{"compound": "TaMnPd6", "space_group": "P4/mmm", "method": "PET-OMat-S (machine-learned potential)", "atomic volume [Å³/atom]": 15}
{"compound": "Pb3Sn3S2Te4", "space_group": "P4mm, no. 99", "method": "GGA-PBEsol", "atomic volume [Å³/atom]": 30}
{"compound": "CaEuMg4Cu4", "space_group": "P-1, no. 2", "method": "GGA-PBEsol", "atomic volume [Å³/atom]": 21}
{"compound": "BeCd3S4", "space_group": "P-43m, no. 215", "method": "r²SCAN", "atomic volume [Å³/atom]": 22}
{"compound": "GdHgGa", "space_group": "P6_3/mmc, no. 194", "system": "uniaxial strain ε = +1% along [1-100]", "method": "GGA-PBEsol", "atomic volume [Å³/atom]": 22}
{"compound": "Ag2CuIn2", "space_group": "C2/m, no. 12", "method": "PET-MAD-S 1.6 (machine-learned potential)", "atomic volume [Å³/atom]": 19}
{"compound": "NbVPt6", "space_group": "P4/mmm, no. 123", "method": "r²SCAN", "atomic volume [Å³/atom]": 15}
{"compound": "Nb3Ni2", "space_group": "P63/mmc", "method": "r2SCAN+rVV10", "atomic volume [Å³/atom]": 16}
{"compound": "WAlSe4", "space_group": "Pmmm", "method": "PET-OMAD-S (machine-learned potential)", "atomic volume [Å³/atom]": 22}
{"compound": "Y6CSb2S3", "space_group": "C2/m", "method": "GGA-PBEsol", "atomic volume [Å³/atom]": 23}
{"compound": "La5Pb4", "space_group": "C2/m", "method": "r²SCAN", "atomic volume [Å³/atom]": 34}
{"compound": "TaTiCo6", "space_group": "Pmm2, no. 25", "method": "EAM (force field)", "atomic volume [Å³/atom]": 12}
{"compound": "In2GaTe2S", "space_group": "P4mm", "system": "at 1 GPa", "method": "LDA", "atomic volume [Å³/atom]": 26}
{"compound": "Rb2LiGaF6", "space_group": "Fm-3m", "expt.": "Rb2LiGaF6 (R-3m): volume = 14.17 Å³/atom (diffraction)", "method": "LDA", "atomic volume [Å³/atom]": 13}
{"compound": "In5BP4Sb2", "space_group": "Pm, no. 6", "method": "PET-OMAD-S (machine-learned potential)", "atomic volume [Å³/atom]": 25}
{"compound": "C40 tantalum disilicide", "expt.": "volume = 14.47 Å³/atom (diffraction)", "method": "PET-OMat-S (machine-learned potential)", "atomic volume [Å³/atom]": 15}